Formula & Space group & System & Method & Result & measured \\
\hline
CaCoF6 & No. 148 & - & r²SCAN+U & ρ 3.38 g/cc; energy relative to the most stable decomposition products -31 meV/atom & - \\
Ge2H7Cl3 & No. 1 & - & rev-vdW-DF2 & net spin moment 0.0 μB per atom & - \\
Ca2YNbO6 & R3 & - & r²SCANh & net spin moment 0.0 μB per atom & - \\
KNaNiF5 & No. 47 & - & r²SCAN+U & V/N 15 Å3/atom & - \\
LaCuSeS & No. 14 & - & r2SCAN & V/N 22 Å3/atom & - \\
nickel dioxide (NiO2) & No. 58 & without spin polarization & r²SCAN+rVV10 & V/N 8 Å3/atom & - \\
Hf2Ta3C3N2 & No. 139 & - & r2SCAN & V/N 11 Å3/atom & - \\
RbYBeF6 & No. 11 & - & r2SCAN & calculated energy gap 8.4 eV & - \\
SiH3I & No. 14 & - & r²SCAN+D3 & V/N 19 Å3/atom & volume 19.59 Å³/atom (diffraction) \\
Th2Au & No. 140 & - & r2SCAN & formation energy from the elements -0.5 eV per atom & - \\
ZnHfF6 & Fm-3m & - & r2SCAN & V/N 16 Å3/atom & - \\
FrTaCl6 & No. 15 & - & HSEsol & calculated energy gap 4.0 eV & - \\